{"compound": "ordered PbS0.5Se0.5", "space_group": "R-3m, no. 166", "system": "(11-20) face, 4.2 Å slab", "measured": "bulk PbS0.5Se0.5 (alloy, Fm-3m): band gap = 0.33 eV (300 K)", "method": "DFT-HSE06", "theoretical direct band gap [eV]": 2.478}
{"compound": "Hf2SSe2Te", "space_group": "Pm, no. 6", "system": "free-standing 2D crystal, number of layers: 4", "method": "r2SCAN+rVV10", "remark": "doubtful: the gap is so narrow that the bands may be crossed or inverted", "theoretical direct band gap [eV]": 0.236}
{"compound": "BiSbS3", "space_group": "R3m", "system": "sheet, 3 layers", "method": "DFT-HSE06", "theoretical direct band gap [eV]": 0.911}
{"compound": "ZrO2", "space_group": "P42/nmc", "system": "(100) surface, 10.8 Å film", "measured": "ZrO2 (tetragonal, P42/nmc): smallest direct gap = 5.87 eV (film, nanostructure, 5 nm layers in Al2O3 nanolaminate, Al2O3 absorption subtracted, optical transmission and reflection)", "method": "HSE06@PBE", "theoretical direct band gap [eV]": 5.401}
{"compound": "2H-Si0.5Ge0.5", "system": "(10-10) face, slab thickness 10.2 Å, H-passivated", "method": "HSE06@PBE", "theoretical direct band gap [eV]": 1.471}
{"compound": "TaTlS3", "space_group": "Pnma, no. 62", "measured": "optical gap = 0.78 eV (at an unstated temperature)", "method": "HSE06@PBE", "theoretical direct band gap [eV]": 1.266}
{"compound": "cubic InP", "space_group": "F-43m, no. 216", "system": "(110) face, 12.6 Å slab", "measured": "bulk InP (sphalerite, F-43m): band gap = 1.35 eV (at Γ)", "method": "HSE06@PBE", "theoretical direct band gap [eV]": 1.599}
{"compound": "SnSiO4", "space_group": "Cmmm", "method": "DFT-PBE", "theoretical direct band gap [eV]": 2.117}
{"compound": "Bi2Te3", "space_group": "R-3m", "measured": "smallest direct gap = 0.18 eV", "method": "GLLB-SC", "theoretical direct band gap [eV]": 0.609}
{"compound": "KI", "space_group": "Pm-3m, no. 221", "system": "(110) face, 9.2 Å slab", "measured": "bulk KI (Fm-3m): band gap = 6.3 eV (direct)", "method": "PBE0@PBE", "theoretical direct band gap [eV]": 4.617}
{"compound": "ilmenite-type ZnGeO3", "space_group": "R-3, no. 148", "method": "DFT-r2SCAN", "theoretical direct band gap [eV]": 3.266}
{"compound": "WSTe", "space_group": "P-3m1, no. 164", "system": "free-standing 2D crystal, number of layers: 2", "method": "DFT (LDA)", "theoretical direct band gap [eV]": 1.493}